DFT results

r2SCAN meta-GGA gives rhombohedral PbSc3Te6 in R-3, No. 148 a volume of 32.1 Å³ per atom.
r2SCAN+rVV10 gives SnSb2 in P4/mmm a volume of 28.6 Å³ per atom.
DFT (PBEsol) gives cubic ordered Mg0.25Zn0.75 in Pm-3m, No. 221 a volume of 15.5 Å³ per atom.
r2SCAN0 predicts that monoclinic SrSc4Si5O17 in P21/m, No. 11 has a volume of 11.7 Å³ per atom.
r2SCAN+rVV10 gives cubic La3Sn in Pm-3m, No. 221 a volume of 31.4 Å³ per atom. In experiments on it, the volume is 33.65 Å³/atom (diffraction).
HSE06 hybrid DFT predicts that tetragonal LaAlN2 in I-42d, No. 122 has a volume of 14.0 Å³ per atom.
r2SCAN meta-GGA predicts that O1-CoO2 in P-3m1 has a volume of 10.2 Å³ per atom. Experiment gives CoO2 (Cm) a volume of 10.12 Å³/atom (diffraction).
optB86b-vdW gives rhombohedral Mg3Bi2Sb2 in R-3m, No. 166 a volume of 32.2 Å³ per atom.